Computed values

Experiment gives Ca4GdO(BO3)3 (Cm) a = 8.105, b = 16.032, c = 3.56 Å (295 K, powder XRD, on the paper's own axes). Calculations on monoclinic Ca₄GdO(BO₃)₃ (space group Cm) with PBE+D3 yield a lattice constant a of 8.077 Å, a lattice constant b of 16.023 Å, a lattice constant c of 3.548 Å and a cell angle β of 101.20 degrees.
As measured, UO3 (P21) has a band gap of 2.17 eV (experimental value quoted from Idriss). With optB88-vdW, we obtain for beta-UO₃ a theoretical band gap of 1.41 eV.
Experimentally, PbF2 (Fm-3m) has a bulk modulus of 60.7 GPa (β). Calculations on fluorite-type PbF₂ with rev-vdW-DF2 yield a bulk modulus of 72 GPa.
Experimentally, Bi2WO6 (Pca21) has a volume of 13.55 Å³/atom (diffraction). With vdW-DF3-opt2, we obtain for orthorhombic Bi₂WO₆ (space group Pca2₁) a volume of 13.7 Å³/atom.
Calculations on cubic antiperovskite MgNi₃C with GGA-PBEsol yield a net magnetic moment of 0.00 μB/atom.
Experiment gives NiS (P63/mmc) a = 3.439, c = 5.351 Å (α, NiAs type, 298 K). With rVV10, we obtain for alpha-NiS (space group P6₃/mmc) a lattice constant a of 3.501 Å and a lattice constant c of 5.295 Å.
In the lab, Ba2NiWO6 (Fm-3m) shows a band gap of 3.2 eV (powder, UV-visible diffuse reflectance). Calculations on Ba2NiWO6 (space group Fm-3m) with B3LYP yield a theoretical least direct gap of 4.95 eV.
In the lab, WB2 (P63/mmc) shows a bulk modulus of 349 GPa (powder, ultrasonic). Calculations on ω-WB₂ with r²SCAN yield a bulk modulus of 337 GPa.
Calculations on Ta₄AlC₃ MAX phase with LDA yield a formation energy of -0.66 eV/atom.
As measured, Sr2TiO4 (I4/mmm) has a volume of 13.58 Å³/atom (diffraction). Calculations on K2NiF4-type Sr₂TiO₄ with RPBE yield a volume of 14.3 Å³/atom.
As measured, SiS2 (Ibam) has a volume of 24.65 Å³/atom (diffraction). Calculations on orthorhombic SiS2 (space group Ibam) with revPBE+D3 yield a volume of 22.3 Å³/atom.
Measurements on Ta3N5 (Cmcm) find a formation enthalpy of -849.8 kJ/mol (powder, high-temperature oxide melt drop solution calorimetry). Calculations on orthorhombic Ta₃N₅ (space group Cmcm) with HSE06+D3 yield a formation energy of -1.14 eV/atom.
Calculations on 1T-ZrSe₂ with r2SCAN+D3 (remark: the highest of several in any direction) yield a LO phonon at Γ of 265 cm⁻¹.
When CuCrO2 (R-3m) is measured, the ordered moment is 2.8 μB (for Cr, give or take 0.2, the largest moment of an elliptical helix, at 5 K, by neutron diffraction, on a single crystal). With HSEsol, we obtain for CuCrO2 (space group R-3m) a spin moment of Cr of 2.43 μB.
Measurements on GaP (F-43m) find a bulk modulus of 88.3 GPa. Calculations on GaP with rVV10 yield a bulk modulus of 75 GPa.
With vdW-DF2, we obtain for alamosite (PbSiO₃) a theoretical band gap of 2.93 eV.
Measurements on Te (P3121) find a = 4.457, c = 5.927 Å (hexagonal). Calculations on trigonal Te with r2SCAN0 yield a lattice constant a of 4.826 Å and a lattice constant c of 5.733 Å.
As measured, NiSe2 (Pa-3) has a volume of 17.65 Å³/atom (diffraction). With PBE+D3, we obtain for pyrite-type NiSe₂ (space group Pa-3) (remark: D3 may have made this false) a volume of 16.7 Å³/atom.
With PBE0, we obtain for monoclinic KEuPSe₄ (space group P2₁/m) a spin moment of Eu of 6.93 μB.
In experiments on FeGe (B20, P213), the saturation moment per atom is 0.5 μB (bulk, field-saturated helimagnet). Calculations on hexagonal FeGe with r2SCANh yield a net magnetic moment of 1.29 μB/atom.
Calculations on half-Heusler TiCoSn with LAK yield a spin moment of Ti of 0.55 μB and a spin moment of Co of 1.68 μB.
With PBE+D3, we obtain for monoclinic CsSbSe₂ (space group P2₁/c) a formation energy of -0.71 eV/atom.
As measured, In (I4/mmm) has a volume of 25.49 Å³/atom (diffraction). Calculations on In (space group I4/mmm) with revPBE+D3 yield a volume of 25.7 Å³/atom.
Experimentally, Sn2P2Se6 (P21/c) has a volume of 25.25 Å³/atom (diffraction). Calculations on Sn2P2Se6 (space group P21/c) with BLYP (remark: it relaxed far from the starting structure) yield a volume of 32.0 Å³/atom.